Within PBEsol, Fe2 Lu2 O3 Se2 (space group I4/mmm) (fixed Pr2Fe2O3Se2 cell) is found to have a mean distance to the nearest neighbour of 2.236 Å and a mean distance from the Lu site to its 4 nearest neighbours of 2.216 Å.
Hf5 Se8 Zr1 (space group P1) ([001] axis strained uniaxially by +0.5%) was studied in MVS, where its density of states within about 0.4 eV of the Fermi level equals 0.441 states/eV per atom.
Mo2 Se8 Sn1 Zr1 (space group P2/m) (under an applied pressure of 1 GPa) was studied in rev-vdW-DF2, where its density of states within about 0.4 eV of the Fermi level equals 0.464 states/eV per atom.
Au1 Mo2 (space group I4/mmm) (under an applied pressure of 10 GPa) was studied in PBEsol, where its volume equals 15.2 Å³ per atom.
F8 Mg1 O2 V2 (space group C2/m) was studied in DD-RSH-CAM, where its computed band gap equals 9.42 eV.
Within PBEsol, Sb7AlN4P4 (space group P3m1) (on the lattice of In7AlN4P4) is found to have a density of states within about 0.4 eV of the Fermi level of 0.345 states/eV per atom.
Hg3 Mg1 S4 (space group R3m) was studied in vdW-DF-cx (remark: doubtful: it includes the strain energy of another functional's geometry), where its formation energy equals -0.58 eV per atom.
In the lab, unstrained C18H10Cl2O2S2 (P-1) shows an optical gap of 2.08 eV (295 K, optical spectroscopy). C18H10Cl2O2S2 (space group P-1) (+1.5% strain along [100], no Poisson relaxation) was studied in HSE06+D3, where its computed smallest direct gap equals 2.097 eV, its energy relative to the unstrained cell equals -0.061 meV/atom and its uniaxial stress, positive in tension equals 0.169 GPa.
NbMnNiAl (space group F-43m) was studied in r2SCAN, where its formation energy equals -0.22 eV per atom.
Within AM05, Co2 Hf3 Ta2 (space group C2/m) (under an applied pressure of 4 GPa) is found to have a density of states within about 0.2 eV of the Fermi level of 0.802 states/eV per atom.
ditantalum silicide (space group I4/mmm) was studied in PBEsol, where its elastic Debye temperature equals 357.3 K.
Within r2SCAN, Nb1 Ta1 V5 (space group P-1) (under an applied pressure of 20 GPa) is found to have a volume of 13.4 Å³ per atom.
Sr2PdLiAs2 (space group P-6m2) (+0.5% uniaxial strain along [010]) was studied in PBEsol, where its density of states within about 0.2 eV of the Fermi level equals 0.578 states/eV per atom, its energy relative to the unstrained cell equals 0.183 meV/atom and its uniaxial stress, positive in tension equals 0.498 GPa.
In experiments on F6 Ni1 Pb1 (R-3), the volume is 13.71 Å³/atom (diffraction). F6 Ni1 Pb1 (space group R-3) was studied in HSE06, where its volume equals 14.3 Å³ per atom.
Al6 Cu1 Rh1 (space group P-6m2) was studied in r2SCAN, where its volume equals 15.2 Å³ per atom.
Ge1 O8 P2 Sr1 (space group C2/m) ((001)-plane biaxial strain: +2.4%, cell clamped out of plane) was studied in HSE06, where its computed smallest direct gap equals 6.206 eV and its median energy of the optical transitions equals 14.14 eV.
Within r2SCAN, Ge1 In2 Te4 (space group I-4) (remark: doubtful) is found to have an electron effective mass of 0.58 electron masses.
Within LDA (VWN), Sn3Cl4Br2 (space group P-3m1) is found to have a hole mass (harmonic mean over directions) of 1.610 m_e.
Experimentally, SnS2 (P-3m1) has a smallest direct gap of 2.88 eV (optical measurement). tin(IV) sulfide (space group P2_1/c) was studied in TASK, where its computed smallest direct gap equals 3.207 eV.
Within HSE06, Ag2 Ca1 Ge1 O4 (space group I222) (fixed SrAg2GeO4 cell) (remark: doubtful) is found to have a computed smallest direct gap of 2.054 eV.
Within LDA, Lu2 O1 (space group P-3m1) (remark: doubtful: it includes the strain energy of another functional's geometry) is found to have a formation energy of -1.98 eV per atom.
Within r2SCAN, TaNbCo3Ni3 (space group Amm2) is found to have a bulk modulus of 207 GPa.
As3 Fr8 Pd4 Sb1 (space group Imm2) was studied in PET-MAD-S 1.6 (machine-learned potential), where its volume equals 37.4 Å³ per atom.
Within r2SCAN, Co1 Fe1 Mn1 Pt1 (space group Imm2) is found to have a density of states within about 0.4 eV of the Fermi level of 0.890 states/eV per atom and a largest spin moment on one atom of 3.431 μB.